Q: What does HSE06 hybrid DFT give for VGaSe2 [R-3m, #166]?
A: The calculated energy gap is 0.00 eV.

Task: estimate the HSEsol+SOC result for C4H4BI3N2 [P-1].
Answer: calculated energy gap 2.36 eV

Q: What does r²SCAN+rVV10 give for Si2H4O2SSe [Pc, #7]?
A: The calculated energy gap is 3.42 eV.

Q: What does HSE06 hybrid DFT give for TiRu2Si [Fm-3m, #225]?
A: The calculated energy gap is 0.76 eV.
In the lab, it shows a band gap of 0.24 eV (polycrystal).

Task: estimate the HSE06 hybrid DFT result for a sheet of W2MoS6.
Answer: calculated energy gap 2.12 eV

Task: estimate the SOGGA result for MoTaSeTe3 [P3m1, #156].
Answer: calculated energy gap 0.00 eV

Task: estimate the vdW-DF result for In7NAs6 [R3m, #160] (ε_biax = +1.6% in the (0001) plane).
Answer: calculated energy gap 0.00 eV

Task: estimate the MS0 result for C4H10F4GeS2 [P21/c, #14] (pressurized to 6 GPa).
Answer: calculated energy gap 5.23 eV

Task: estimate the GW (G0W0@HSE06) result for YScRh2Te2 [P-4m2, #115].
Answer: calculated energy gap 0.78 eV

Task: estimate the DFT (PBEsol) result for Sm2Ni2In [Cmmm, #65].
Answer: calculated energy gap 0.00 eV

Q: What does optB88-vdW give for Au9InSn2 [P-6m2, #187]?
A: The calculated energy gap is 0.00 eV.

Q: What does DFT (PBEsol) give for Ca2GaNbO6 [I4/m, #87]?
A: The calculated energy gap is 3.76 eV.

Q: What does MS-PBEl give for Nb4Mn4Ru4Al3Ga [P-43m, #215]?
A: The calculated energy gap is 0.00 eV.

Q: What does DD-r²SCANH give for C4H10Se [P21, #4] (pressurized to 1 GPa)?
A: The calculated energy gap is 6.16 eV.

Task: estimate the GW (G0W0@r²SCAN) result for chalcopyrite magnesium silicon arsenide [I-42d, #122] (shear strain of +0.75% between the [100] and [001] directions).
Answer: calculated energy gap 1.88 eV
Experiment gives unstrained MgSiAs2 (I-42d) a band gap of 1.83 eV.

Q: What does HSEsol give for CaSnBi2O8 [Cmmm, #65]?
A: The calculated energy gap is 0.84 eV.

Q: What does DFT (PBEsol) give for HfZr2TiN4 [C2, #5]?
A: The calculated energy gap is 0.00 eV.

Task: estimate the TASK result for Rb2K2AgAuSb2 [Pm, #6].
Answer: calculated energy gap 2.09 eV

Task: estimate the HSE12 result for LiZrCoPb [F-43m].
Answer: calculated energy gap 1.59 eV

Q: What does r2SCAN meta-GGA give for NiSi2 [Fm-3m] (+1.5% biaxial strain in the (001) plane, other dimensions held)?
A: The calculated energy gap is 0.00 eV.

Q: What does PBE0 give for cubic indium germanate (+1.5% equibiaxial strain in (111), other strain components zero)?
A: The calculated energy gap is 3.55 eV.
When unstrained In2Ge2O7 (C2/m) is measured, the band gap is 4.43 eV.

Q: What does DFT (PBEsol) give for HgBe4S5 [I-4, #82]?
A: The calculated energy gap is 3.15 eV.

Q: What does HSE06 hybrid DFT give for alpha-cristobalite germanium dioxide [P41212, #92]?
A: The calculated energy gap is 5.55 eV.
Measurements on GeO2 (rutile, P42/mnm) find a band gap of 4.68 eV (10 K, optical absorption).

Task: estimate the rev-vdW-DF2 result for ZrNbPd12Sb2 [I4/mmm, #139].
Answer: calculated energy gap 0.00 eV